Computed values

We ran revTPSS on YMnSe3 [P63/mmc] and found that its largest spin moment on one atom is 3.849 μB. When NiCrO4 [Cmcm] (+0.5% uniaxial strain along [100]) is calculated with GGA-PBEsol, the largest spin moment on one atom is 1.388 μB, the energy relative to the unstrained cell is 0.144 meV/atom and the uniaxial stress, positive in tension is 0.892 GPa. We ran HSE on NbV2TiO8 [#65] ((100) biaxial strain, ε∥ = +2.4%, ε⊥ = 0) and found that its largest spin moment on one atom is 1.190 μB. In experiments on MnNaO2 (P-1), the ordered moment is 2.92 μB (for Mn, neutron powder diffraction). When MnNaO2 [#2] is calculated with PBEsol+U, the largest spin moment on one atom is 3.810 μB. When FeCaOS [#36] (pressurized to 8 GPa) is calculated with GGA-PBE, the largest spin moment on one atom is 2.775 μB. We ran GGA-PBE on Ir5CrMg2B2 [#127] and found that its largest spin moment on one atom is 1.660 μB. In the lab, NiCl2 (R-3m) shows an ordered moment of 2.11 μB (for Ni). We ran GGA-PBE on CdCl2-type NiCl2 and found that its largest spin moment on one atom is 1.476 μB. We ran r²SCAN on Na4FeB2O6 [Pnnm] and found that its largest spin moment on one atom is 3.660 μB. When Al2FeLa3O9 [#123] (uniaxial [001] strain of +3%) is calculated with GGA-PBE (remark: doubtful), the largest spin moment on one atom is 3.020 μB and the energy relative to the unstrained cell is 4.785 meV/atom. We ran PBEsol+U on MnSi2O5 [C2/c] (spins alternating (001) planes) and found that its largest spin moment on one atom is 4.636 μB. We ran PBE+U on Pb4Fe7V2O17 [#1] and found that its largest spin moment on one atom is 4.280 μB. We ran r²SCAN on MnAsO4F [#62] and found that its largest spin moment on one atom is 2.840 μB. When NiIn2F8 [P21/c] is calculated with r²SCAN, the largest spin moment on one atom is 1.780 μB. Experimentally, unstrained MnPd (CuAuI type, P4/mmm) has an ordered moment of 4.4 μB (for Mn, 298 K, neutron diffraction). We ran GGA-PBE on L10 MnPd [P4/mmm] (+3.6% shear strain between [100] and [001]) and found that its largest spin moment on one atom is 3.799 μB, its energy relative to the unstrained cell is 5.432 meV/atom and its shear stress is 3.276 GPa. We ran HSE on MoTiTe4 [P4/mmm] (+1.5% biaxial strain in the (001) plane) and found that its largest spin moment on one atom is 1.908 μB. We ran r²SCAN on Cr2SeO4F2 [#15] and found that its largest spin moment on one atom is 3.700 μB. When CoNiW2O8 [C2/m] is calculated with r²SCAN, the largest spin moment on one atom is 2.700 μB. When VBiPb2O6 [#123] is calculated with HSE (remark: not the ground state), the largest spin moment on one atom is 0.770 μB. We ran PBE+U on VSr3NaO6 [#167] and found that its largest spin moment on one atom is 0.000 μB. We ran GGA-PBEsol on SnCoCu2Se4 [#5] ((001) biaxial strain, ε = +3%) and found that its largest spin moment on one atom is 2.053 μB. When Co6Eu6P17 [#217] is calculated with PBE+U, the largest spin moment on one atom is 6.670 μB. When Fe3LuB4O12 [#155] is calculated with PBE+U, the largest spin moment on one atom is 4.360 μB. When CoLi2OF2 [#129] is calculated with r²SCAN, the largest spin moment on one atom is 2.680 μB. We ran PBE+U on NiK3Rb3O4 [#186] and found that its largest spin moment on one atom is 1.770 μB. When SnCoNa2O4 [#12] ((001) biaxial strain, ε = -1%) is calculated with r²SCAN+rVV10, the largest spin moment on one atom is 2.559 μB. We ran PBE+U on Fe3OsEu2 [#194] and found that its largest spin moment on one atom is 6.760 μB. We ran GGA-PBEsol on V2RbO5 [#59] and found that its largest spin moment on one atom is 0.539 μB. When Co4La8O17 [#5] is calculated with PBE+U, the largest spin moment on one atom is 2.560 μB. We ran r²SCAN on MnCdTe2 [#122] and found that its largest spin moment on one atom is 4.328 μB. In the lab, MnTe (P63/mmc) shows an ordered moment of 5 μB (NiAs type, for Mn). When MnTe [#194] is calculated with HSE, the largest spin moment on one atom is 4.315 μB. In experiments on FeBiO3 (R3c), the ordered moment is 3.9 μB (for Fe, give or take 0.2, including the spin that spreads onto neighbouring oxygen, at 5 K, by inelastic neutron scattering, on a single crystal). We ran r²SCAN+rVV10 on tetragonal FeBiO3 and found that its largest spin moment on one atom is 3.935 μB. When Eu5Au2Sb [I4/mcm] is calculated with PBE+U, the largest spin moment on one atom is 6.810 μB.